First-principles data

Task: estimate the r2SCAN result for the SrBiCoTiO6(111) surface (P4mm) (remark: may be polar).
Answer: surface formation energy 0.94 J m-2

Task: estimate the r2SCAN result for the Ca4YO5(110) surface (I4/m).
Answer: vacuum work function 3.01 eV

Task: estimate the r2SCAN result for BiSc2Te2 (R-3m).
Answer: enthalpy of formation -1.03 eV/atom

Q: What does r2SCAN+U give for Zn2W3O8 (P2_13)?
A: The K_0 is 152 GPa.

Q: What does HSE06 give for MgTiO2F2 (Cmmm)?
A: The calculated electronic band gap is 4.46 eV.

Q: What does r2SCAN give for Pb2Hf7O16 (R-3)?
A: The net magnetic moment μ is 0.00 μ_B/atom.

Task: estimate the r2SCAN result for the Ca3ReN3(111) surface (Cmcm).
Answer: vacuum work function 3.15 eV

Task: estimate the HSE06 result for half-Heusler ScNiSb.
Answer: calculated minimum direct band gap 1.55 eV and calculated E_g (with SOC) 0.35 eV
When it is measured, the band gap is 0.38 eV (Arrhenius fit of resistivity).

Q: What does HSE06 give for pyrochlore lutetium titanate?
A: The calculated minimum direct band gap is 4.36 eV.

Q: What does r2SCAN give for Li6BeO4 (P4_2/nmc)?
A: The crystallographic density D_x is 2.23 g/cm3, the energy above the convex hull of competing phases is 24 meV atom⁻¹ and the cohesive energy is 4.38 eV/atom.

Q: What does r2SCAN give for the HfNb3C4(01-13) surface (P-3m1)?
A: The vacuum work function is 3.73 eV.

Task: estimate the r2SCAN+rVV10 result for Ga5Si2As5Te4 (C222).
Answer: crystallographic density D_x 5.14 g/cm3, energy above the convex hull of competing phases 38 meV atom⁻¹ and cohesive energy 3.41 eV/atom

Task: estimate the r2SCAN result for Cs2GaP (Fmmm).
Answer: K_0 15 GPa

Task: estimate the r2SCAN result for the PbSn2O6(210) surface (Pbcn).
Answer: surface formation energy 1.35 J m-2

Q: What does r2SCAN+D4 give for HfBi (P4/nmm)?
A: The shear modulus G is 21 GPa and the modulus of elasticity in tension is 54 GPa.

Q: What does r2SCAN give for SrAlGeBO6 (P2_1/c)?
A: The shear modulus G is 91 GPa and the modulus of elasticity in tension is 231 GPa.

Q: What does r2SCAN give for AlBO3 (P21/c) (gap: HSE06, wavelength: 455, thickness: 500)?
A: The calculated E_P at the smallest direct gap is 0.00 eV.

Task: estimate the HSE06 result for Y5Bi2O6F9 (Cm).
Answer: calculated minimum direct band gap 5.27 eV

Q: What does phonons alone in r2SCAN, at 300 K give for Ti3GeO (Cmcm) (spin-orbit: if heavy)?
A: The r2SCAN electron-phonon resistivity at 300 K, SOC-corrected where applicable is 47.56 micro-ohm cm and the r2SCAN electron mean free path at 300 K, including any spin-orbit correction is 4.7 nm.

Q: What does G0W0 from r2SCAN give for K8Bi3Ta5O24 (R3m) (start: r²SCAN, carriers: electrons)?
A: The G0W0 electron effective mass along the lightest direction is 0.29 m₀, the G₀W₀ conduction-band effective mass in the heavy-mass direction is 0.30 m₀, the assured electron density-of-states effective mass (G0W0) is 0.46 m₀, the n-type Fermi surface complexity factor N_v*K* from G0W0 is 1.9 and the assured G₀W₀ conduction-band complexity factor is 1.9.

Q: What does r2SCAN, of the electrons alone, at long wavelengths give for A-type lanthana?
A: The birefringence Δn is 0.028 and the refractive index is 2.110.
In experiments on it, the refractive index is 1.89 (at 2000 nm).

Task: estimate the Boltzmann equation in PET-MAD, on a structure that the potential relaxed and DFT didn't result for CuPd4O5 (P4_2/m) (temperature: 300).
Answer: orientationally averaged κ_ph at T = 300 K from the BTE with MLIP force constants 35.46 W m⁻¹ K⁻¹, lattice thermal conductivity along the most conductive direction at 300 K from the Boltzmann transport equation with a machine-learned potential 36.45 W m⁻¹ K⁻¹, lattice thermal conductivity along the least conductive direction at 300 K (BTE, machine-learned potential) 34.96 W m⁻¹ K⁻¹, max/min LTC anisotropy at 300 K (MLIP-BTE) 1.04, MLIP-BTE average κ_lat at 300 K with no isotope scattering 37.50 W m⁻¹ K⁻¹ and average phonon broadening relative to mode frequency at 300 K from the BTE with a machine-learning force field 0.60 %

Task: estimate the r2SCAN, quasi-harmonic to first order result for Be2GeO4 (Pnma).
Answer: mean linear thermal expansion coefficient at 300 K from r2SCAN 4.7 ×10⁻⁶ K⁻¹, r²SCAN mean coefficient of linear thermal expansion (CLTE) between 300 and 1000 K 7.3 ×10⁻⁶ K⁻¹, r2SCAN-calculated mean Grüneisen constant at 300 K 0.62 and isochoric temperature derivative of pressure at 300 K from r2SCAN 1.66 MPa/K

Task: estimate the r2SCAN result for wurtzite boron antimonide.
Answer: enthalpy of formation 0.31 eV/atom